Calculated properties

Hf3ZrO8 (I-42m); GGA-PBE; maximum phonon frequency at Γ (simulation cell) 699.8 cm-1; formation energy referenced to the P42/nmc phases of ZrO₂ and HfO₂ 0.599 meV atom⁻¹
(010) CsGaSe₃ surface (P2₁/c), 19.2 Å film; vdW-DF-cx (remark: doubtful: it includes the strain energy of another functional's geometry); γ_surf 0.23 J/m2
gamma-InSe, 2D sheet, 2 layers; HSE06@PBE; electron affinity 4.40 eV; vs experiment: InSe (layered, R3m): electron affinity = 4.45 eV (few layers)
BiSbS₃ (P1̄), point defect Vac(Sb) (q = 0), 30-atom cell, from the pure elements; r²SCAN (remark: doubtful: it includes the strain energy of another functional's geometry); formation enthalpy 2.24 eV
Pt₃Se₄Te₂ (P3m1); PBE+D3(BJ); atomic volume 21.0 Å3/atom
LiSrIn3P4 (P-43m); GGA-PBEsol; atomic volume 25.8 Å3/atom
SnPbSi₃Ge₅ (Cm); rSCAN (remark: doubtful: it includes the strain energy of another functional's geometry); formation energy referenced to the Cm phases of Sn₂Si₃Ge₅ and Pb₂Si₃Ge₅ 1.515 meV atom⁻¹
Nb₂HfO₆ (P4₂/mnm), point defect Vac(Nb) (q = 0), 36-atom cell, from the pure elements; GGA-PBEsol; formation enthalpy 2.07 eV
(101̄1) AgAl surface (R3̄m), 5.1 Å film; GGA-PBE; work function φ 4.28 eV
LaY₅O₉ (Cm), point defect Sr(Y) (site 3 of 5), 20% Sr; GGA-PBEsol; total spin moment m_s of the cell 1 Bohr magnetons; highest spin moment of any atom 0.198 Bohr magnetons
GaAl₅AsP₅ (Pmm2); GGA-PBE; bulk modulus B 79 GPa
fcc La (Fm3̄m); WC; density of states N(E) averaged over approximately E_F ± 0.2 eV 1.929 states/eV per atom; average electron speed at the Fermi level 3.948 10⁵ m/s
In (Fm-3m), (001) surface, 7.0 Å film; GGA-PBEsol; work function φ 4.23 eV; vs experiment: In (tetragonal, I4/mmm): work function = 4.12 eV
HfZrO₄ (P4̄m2), point defect N(O) (next to 2 Hf), under -1% of biaxial strain in the (001) plane, 25% N; GGA-PBE (remark: doubtful: the moment doesn't fit the electron count, so bands are partly filled on this k-mesh); computed largest energy gap near the Fermi level 2.420 eV; computed electronic gap between occupied and empty levels 0.000 eV
rhombohedral GeTe, point defect Vac(Te) (q = 0), under +1.6% of biaxial strain in the (0001) plane, 32-atom cell; PBE0; computed largest energy gap near the Fermi level 1.605 eV; computed electronic gap between occupied and empty levels 1.605 eV; vs experiment: undoped GeTe (R3m): optical gap = 0.8 eV (crystalline, approximate absorption edge, probably Burstein-shifted above the true gap)
Al2AsSb (C222), neutral Al vacancy (site 1 of 2), 24-atom cell; GGA-PBEsol (remark: doubtful); total spin moment m_s of the cell 0.006 Bohr magnetons; highest spin moment of any atom 0.000 Bohr magnetons